We ran PET-MAD-S 1.6+D3(BJ) (machine-learned potential) on γ-GaSe (#160) (-0.8% uniaxial strain along [11-20]) (remark: without LO-TO splitting) and found that its top optical phonon is 306 cm-1. Measurements on unstrained GaSe (γ, R3m) find a highest zone-centre phonon of 307.4 cm⁻¹ (single crystal, 298 K, A1 mode, Raman scattering).

We ran PET-OMat-S (machine-learned potential) on In4GaP3Bi2 (Imm2) (remark: without LO-TO splitting) and found that its top optical phonon is 287 cm-1.

When MnFe5 (#216) (at 5 GPa) is calculated with HSE06 (remark: doubtful: the run may have ended in a false, metastable or unconverged electronic or spin state; without LO-TO splitting), the top optical phonon is 352 cm-1.

We ran r2SCAN on BeCd4Se5 (#160) (remark: without LO-TO splitting) and found that its top optical phonon is 528 cm-1.

We ran PBEsol on Mo6B3C (#38) (-1.5% biaxial strain in the (001) plane) (remark: without LO-TO splitting) and found that its top optical phonon is 590 cm-1.

When CaCo2SiPb (#107) is calculated with r2SCAN (remark: without LO-TO splitting), the top optical phonon is 412 cm-1.

We ran CHGNet 0.3.0 (machine-learned potential) on Ru2Co2Ni (P2/m) (-2% biaxial strain in the (001) plane) (remark: without LO-TO splitting) and found that its top optical phonon is 231 cm-1.

We ran PET-OMAD-S (machine-learned potential) on TiW2Pt (Ama2) (remark: without LO-TO splitting) and found that its top optical phonon is 345 cm-1.

When rock salt ZnO (#225) is calculated with r2SCAN (remark: without LO-TO splitting), the top optical phonon is 241 cm-1. As measured, ZnO (P63mc) has a highest zone-centre phonon of 552 cm⁻¹ (the silent B1 mode, at 10 K, by inelastic neutron scattering, on a single crystal).

When Sn3Ge5 (P-4m2) (-1.5% biaxial strain in the (110) plane) is calculated with PBEsol (remark: without LO-TO splitting), the top optical phonon is 252 cm-1.

We ran r2SCAN on Cd2Pb2STe3 (P3m1) (on the lattice of Cd2Hg2STe3) (remark: without LO-TO splitting) and found that its top optical phonon is 278 cm-1.

We ran PBEsol on CuGePSe (#160) (on the lattice of CuGePS) (remark: without LO-TO splitting) and found that its top optical phonon is 413 cm-1.